Formula & Space group & System & Theory & Remark & Result & expt. \\
\hline
Sb2Sc2SeTe5 & Cm, No. 8 & - & LDA & - & formation enthalpy -0.6 eV atom⁻¹ & - \\
rock-salt tin monosulfide & Fm-3m, No. 225 & - & WC & - & Hill shear modulus 34.17 GPa; E_VRH 87.04 GPa; C11 156.7 GPa; C12 17.82 GPa; C44 20.34 GPa; Poisson's ratio (Hill) 0.274 & SnS (Pnma): shear modulus = 23.1 GPa (at room temperature, from the speeds of sound, on a sintered polycrystal), Young's modulus = 39.6 GPa (ultrasonic pulse echo), Poisson's ratio = 0.251 (polycrystal, 97% dense, ultrasonic longitudinal and transverse speeds) \\
cadmium metastannate & C2/m, No. 12 & +2.4% (100) biaxial strain & PBEsol & - & strain energy 6.244 meV atom⁻¹; direction-averaged in-plane stress σip (positive for tension) 3.098 GPa & - \\
AuCoP2Ti2 & Pmn21, No. 31 & - & PBE & - & mean density of states in a window of roughly ±0.4 eV centred on EF 0.725 states/eV per atom & - \\
BiO3Ti & Pm-3m, No. 221 & P = 2 GPa & r2SCAN & - & atomic volume 12 Å^3/atom & - \\
Ca2Mg4SbBi3 & Cm & - & HSE06@PBE & - & computed Eg (direct) 1.290 eV & - \\
Mn2SSe & P3m1, No. 156 & at the lattice parameters of Zn2SSe & PBEsol & - & magnetic moment per atom 2.3 μB per atom & - \\
OSeV & Cmmm, No. 65 & under uniaxial strain of -3.6% in the [100] direction, other dimensions fixed & PBEsol & - & mean distance to the closest neighbouring atom 2.061 angstrom; shortest Se–neighbor distance in the first coordination shell 2.430 angstrom; longest Se–X distance (X = first-shell neighbor) 2.513 angstrom & - \\
Ga2SSe & - & two-dimensional crystal, +2% in-plane biaxial strain & PBEsol & without LO-TO splitting & top zone-centre optical mode 333 cm⁻¹ & - \\
Co3FeLi4O8 & R-3m, No. 166 & - & PBE & - & magnetic moment per atom 0.1 μB per atom & - \\
Sc2AlN3 & R3 & - & PBE & - & atomic volume 13 Å^3/atom & - \\
AgCeCuGe2 & I-4m2, No. 119 & - & r2SCAN & - & magnetic moment per atom 0.2 μB per atom & - \\
wurtzite cadmium telluride & P63mc, No. 186 & - & Stillinger-Weber (force field) & - & lowest zone-centre optic mode frequency (negative when imaginary) 53.38 cm⁻¹ & - \\
dhcp palladium & - & - & r2SCAN & - & Debye temperature ΘD from the average sound velocity 201.5 K & Pd (phase not stated): Debye temperature = 275 K (calorimetric, from heat capacity near T = half theta) \\
AlGaO3 & R3c, No. 161 & - & PBEsol & - & lattice constant a 4.890 angstrom; lattice parameter c 13.20 angstrom; volumetric mass density 5.273 g cm⁻³; mean distance to the closest neighbouring atom 1.885 angstrom & - \\
MoReSSe3 & P3m1, No. 156 & P = 1 GPa & LDA & - & atomic volume 18 Å^3/atom & - \\
CoNiSe2 & P-3m1, No. 164 & +2% (0001) biaxial strain & PET-OMat-S (machine-learned potential) & - & atomic volume 15 Å^3/atom & - \\
HZO & P-4m2, No. 115 & - & PBE & - & C11 350.6 GPa; C12 220.6 GPa; C13 55.07 GPa; C33 264.1 GPa; C44 -2.75 GPa & - \\
Au2ClP & R3m, No. 160 & - & PBEsol & - & mean density of states in a window of roughly ±0.2 eV centred on EF 0.301 states/eV per atom; Fermi-surface average of vF 5.591 10⁵ m/s & - \\
GeSi4C5 & P3m1 & - & PBEsol & - & computed Eg 1.7 eV & - \\
Ba6O2SnZr & P4/mmm, No. 123 & - & WC & - & mean density of states in a window of roughly ±0.2 eV centred on EF 1.169 states/eV per atom & - \\
O5VW & Pmn21, No. 31 & at the lattice parameters of SnWO5 & PBE & - & mean distance to the closest neighbouring atom 1.809 angstrom; average nearest-neighbor distance at the 5-coordinate V site 2.018 angstrom & - \\
CoIrO6Sr3 & R-3c, No. 167 & - & PBEsol & - & atomic volume 13 Å^3/atom & - \\
MgOsP2 & R3m, No. 160 & - & SevenNet-l3i5 (machine-learned potential) & - & C11 153.3 GPa; C12 138.3 GPa; C13 66.03 GPa; C33 90.71 GPa; C44 -6.16 GPa & - \\